* Ru3PdAl4 (Pmmm): GGA-PBEsol formation energy -0.76 eV per atom
* HfSn4S6Se4 (P3m1): r2SCAN+D3(BJ) electron effective mass 0.46 electron masses
* La4PAsSb2 (P2/m): PET-OMat-S (machine-learned potential) (remark: without LO-TO splitting) highest zone-center phonon 199 cm⁻¹
* InAl2BN4 (P-42m): HSE03 computed smallest direct gap 3.090 eV
* GaAl4N2As3 (R3m): HSE (remark: doubtful: it includes the strain energy of another functional's geometry) formation energy -0.44 eV per atom
* Pt2CuGa2 (P-3m1): r²SCAN formation energy -0.51 eV per atom
* ZnCN2 (R-3m): r²SCAN highest zone-centre vibration of the computed cell 2074 cm⁻¹
* CaMg5P4 (P-3m1), +1.6% equibiaxial strain in (0001): r²SCAN (remark: without LO-TO splitting) highest zone-center phonon 356 cm⁻¹
* MgIr2In (Fm-3m): HSEsol density of states within about 0.2 eV of the Fermi level 0.211 states/eV per atom, mean Fermi velocity 12.19 10⁵ m/s
* Ti2ZrNi4Sb4 (I-42m): GGA-PBEsol volume 18.5 Å³ per atom
* Fr2Ga2P2O (C2/m): GGA-PBEsol (remark: without LO-TO splitting) highest zone-center phonon 623 cm⁻¹
* Ga3AlAsSb2P (Pm): HSE volume 25.1 Å³ per atom
* Gd3ScC (Pm-3m): HSE elastic constant C44 20.64 GPa, largest spin moment on one atom 7.174 μB, Poisson's ratio (Hill average) 0.313, longitudinal speed of sound in a polycrystal 3.941 km/s, transverse speed of sound in a polycrystal 2.055 km/s, elastic Debye temperature 230.2 K
* Mg3Hf2ZrO9 (Cmmm): r²SCAN electron effective mass 0.35 electron masses
* BaSiP2O8 (C2/m): r²SCAN lowest optical phonon at the zone centre (negative if imaginary) 88.58 cm⁻¹, mean electronic relative permittivity 2.724, long-wavelength refractive index (mean over directions) 1.651
* ZnSiSe3 (R-3): SevenNet-l3i5 (machine-learned potential) bulk modulus 22 GPa
* BaNiZnBr6 (P312): DFT-LDA formation energy -1.34 eV per atom
* PbTe (P63/mmc): HSE computed band gap 0.40 eV; vs measured: PbTe (rock salt, Fm-3m): band gap = 0.32 eV (300 K, earlier experiment)
* Ru4NiPdAl4 (Amm2): AM05 density of states within about 0.4 eV of the Fermi level 1.039 states/eV per atom
* InYTe2 (R3m), on the lattice of InBiTe2: r²SCAN mean distance to the nearest neighbour 3.201 Å, mean distance from the Y site to its 6 nearest neighbours 3.116 Å
* ZrTiNbN3 (P312): GGA-PBEsol formation energy -1.41 eV per atom
* La4O4TeS (Cmmm), +0.8% biaxial strain in the (100) plane: GGA-PBEsol lowest optical phonon at the zone centre (negative if imaginary) 44.86 cm⁻¹, mean electronic relative permittivity 6.376, long-wavelength refractive index (mean over directions) 2.525
* NaHgSbS4 (I-4): GGA-PBEsol (remark: without LO-TO splitting) highest zone-center phonon 366 cm⁻¹
* MgCdGe2P3As (P1), ε = +4.5% along [010], all other strain components zero: TASK computed smallest direct gap 1.785 eV
* TiTa2Al4 (I4/mmm): SevenNet-0 (machine-learned potential) lowest optical phonon at the zone centre (negative if imaginary) -77.69 cm⁻¹
* HgMg5S3Se3 (P3m1): WC computed band gap 1.20 eV
* BAlN2 (R3m): mBJ electron effective mass 0.44 electron masses
* BaLaN (P4/nmm): GGA-PBEsol (remark: doubtful: the cell is unstable against strain in DFT) elastic constant C11 44.24 GPa, elastic constant C12 60.04 GPa, elastic constant C13 9.18 GPa, elastic constant C33 23.33 GPa, elastic constant C44 13.21 GPa
* PtAg5 (P-6m2): EAM (force field) volume 16.5 Å³ per atom
* MgZnSn (P63/mmc): r2SCAN-L (remark: doubtful: it includes the strain energy of another functional's geometry) formation energy 0.03 eV per atom
* Ba2TeH2 (I4/mmm): SCAN+rVV10 volume 26.5 Å³ per atom
* TiRu3Al2 (Cmmm): GGA-PBEsol (remark: without LO-TO splitting) highest zone-center phonon 345 cm⁻¹